Calculated properties

Calculations on RbLiOs2O6 in P6_3/mmc, hexagonal with DFT-r2SCAN yield an atomic volume of 13 Å³/atom. Calculations on LiCo3O4 in P-3m1, trigonal with r²SCAN+U yield an atomic volume of 10 Å³/atom. Calculations on Mn2Ge5O12 in P-1, triclinic with r²SCAN+U+rVV10 yield an atomic volume of 11 Å³/atom. With DFT-HSE06, we obtain for Sr2MgOsO6 in I4/m an atomic volume of 12 Å³/atom. Calculations on TaBe2B6 in P6_3/mmc, hexagonal with DFT-r2SCAN yield an atomic volume of 8 Å³/atom. With DFT-PBE, we obtain for Li7Si2 in C2/m, monoclinic an atomic volume of 15 Å³/atom. With DFT-r2SCAN, we obtain for Eu4PdPt3 in Pmm2 an atomic volume of 24 Å³/atom. With r²SCAN+U+rVV10, we obtain for WTcBr6 in P-31m an atomic volume of 29 Å³/atom. With r²SCAN+rVV10, we obtain for RbCdHfF7 in Cmcm, orthorhombic an atomic volume of 16 Å³/atom. Experimentally, K2PtI6 (P4/mnc) has a volume of 37.90 Å³/atom (diffraction). Calculations on cubic potassium hexaiodoplatinate with r²SCAN+rVV10 yield an atomic volume of 38 Å³/atom. Calculations on Ac2MnVO6 in C2/m with r²SCAN+U yield an atomic volume of 13 Å³/atom. With r²SCAN+rVV10, we obtain for CuV3Se5 in P1 an atomic volume of 23 Å³/atom. With DFT-r2SCAN, we obtain for BaAu7As in P4/nmm, tetragonal an atomic volume of 21 Å³/atom. With DFT-r2SCAN, we obtain for Lu2C2Te in C2/m, monoclinic an atomic volume of 18 Å³/atom. Calculations on CaNiO3 in R-3, rhombohedral with r²SCAN+U yield an atomic volume of 11 Å³/atom. With r²SCAN+U, we obtain for FeClF in P4_2/mmc, tetragonal an atomic volume of 17 Å³/atom. Measurements on TaBO4 (I41/amd) find a volume of 8.82 Å³/atom (diffraction). With DFT-PBE, we obtain for TaBO4 in I41/a an atomic volume of 8 Å³/atom. In experiments on Mg2Cu (Fddd), the volume is 18.22 Å³/atom (diffraction). With DFT-r2SCAN, we obtain for Mg2Cu in I4/mcm, tetragonal an atomic volume of 18 Å³/atom. Calculations on Ca3Ni13B2 in P6/mmm, hexagonal with DFT-PBE yield an atomic volume of 13 Å³/atom. Calculations on BaMg5Sb4 in Pmmn, orthorhombic with r²SCAN+rVV10 yield an atomic volume of 30 Å³/atom. With r²SCAN+rVV10, we obtain for SbIBr2Cl8 in P-1, triclinic an atomic volume of 29 Å³/atom. With DFT-r2SCAN, we obtain for CaHfO3 in Cmcm an atomic volume of 12 Å³/atom. Calculations on La5Bi3 in P6_3/mcm, hexagonal with r²SCAN+rVV10 yield an atomic volume of 34 Å³/atom. With DFT-r2SCAN, we obtain for Y4Zr3O12 in P1, triclinic an atomic volume of 13 Å³/atom.